{"compound": "FeTaO4", "space_group": "C2/m", "method": "LAK", "remark": "doubtful: it includes the strain energy of another functional's geometry", "formation energy [eV/atom]": -2.7}
{"compound": "rock-salt InN", "space_group": "Fm-3m", "method": "r2SCAN", "shear modulus (Hill average) [GPa]": 106.5, "Young's modulus (Hill average) [GPa]": 268.2, "elastic constant C11 [GPa]": 289.2, "elastic constant C12 [GPa]": 134.0, "elastic constant C44 [GPa]": 131.6}
{"compound": "silicon carbide", "space_group": "P3m1, #156", "system": "(0001) plane strained biaxially by +1.5%", "method": "EDIP (force field)", "volume [Å³/atom]": 11, "experiment": "unstrained SiC (R3m): volume 10.33 Å³/atom (diffraction)"}
{"compound": "Pb2ZrSnO6", "space_group": "P4/mmm, #123", "method": "PBEsol", "density [g/cm³]": 8.630, "mean distance to the nearest neighbour [Å]": 2.210, "lattice constant a [Å]": 4.121, "lattice constant c [Å]": 8.160, "mean distance from the Zr site to its 6 nearest neighbours [Å]": 2.062}
{"compound": "NaAlSi", "space_group": "P4/nmm, #129", "system": "+1% (110) biaxial strain, out-of-plane dimension fixed", "method": "PET-OMat-S (machine-learned potential)", "lowest optical phonon at the zone centre (negative if imaginary) [cm⁻¹]": 107.7}
{"compound": "NaLaHfSnO6", "space_group": "I-4", "system": "-1.6% uniaxial strain along [110]", "method": "PBEsol", "remark": "doubtful", "electron effective mass [m_e]": 0.62}
{"compound": "ReMoTe4", "space_group": "Pm, #6", "method": "rVV10", "formation energy [eV/atom]": 0.0}
{"compound": "α-gallium oxide", "system": "(0001) plane strained biaxially by -3%", "method": "PBEsol", "remark": "doubtful", "energy relative to the unstrained cell [meV/atom]": 27.96}
{"compound": "rock-salt BaS", "space_group": "Fm-3m", "method": "rSCAN", "volume [Å³/atom]": 33, "experiment": "volume 32.58 Å³/atom (diffraction)"}
{"compound": "HfW3Mo2N6", "space_group": "P-3m1", "system": "at 4 GPa", "method": "PBEsol", "volume [Å³/atom]": 10}
{"compound": "GeSi3", "space_group": "Pmc21", "system": "+2.25% shear strain between [001] and [100]", "method": "HSE06", "theoretical smallest direct gap [eV]": 0.983}
{"compound": "YGa2N3", "space_group": "P-3m1, #164", "method": "PBE", "bulk modulus [GPa]": 176}
{"compound": "ZnGa2GeO6", "space_group": "I4/m, #87", "method": "HSE06@PBE", "remark": "doubtful: the gap is so narrow that the bands may be crossed or inverted", "theoretical band gap [eV]": 0.0}
{"compound": "LaVO2S", "space_group": "P4/mmm, #123", "system": "at a pressure of 4 GPa", "method": "PBEsol", "remark": "doubtful", "magnetic moment [μB/atom]": 0.1}
{"compound": "molybdenum mononitride", "space_group": "P-62m, #189", "method": "PBE", "remark": "doubtful: it includes the strain energy of another functional's geometry", "formation energy [eV/atom]": -0.2, "experiment": "MoN (phase not stated): formation enthalpy -17 kcal/mol"}
{"compound": "Hf2WTiO8", "space_group": "Cmmm", "method": "PBE", "theoretical band gap [eV]": 0.0}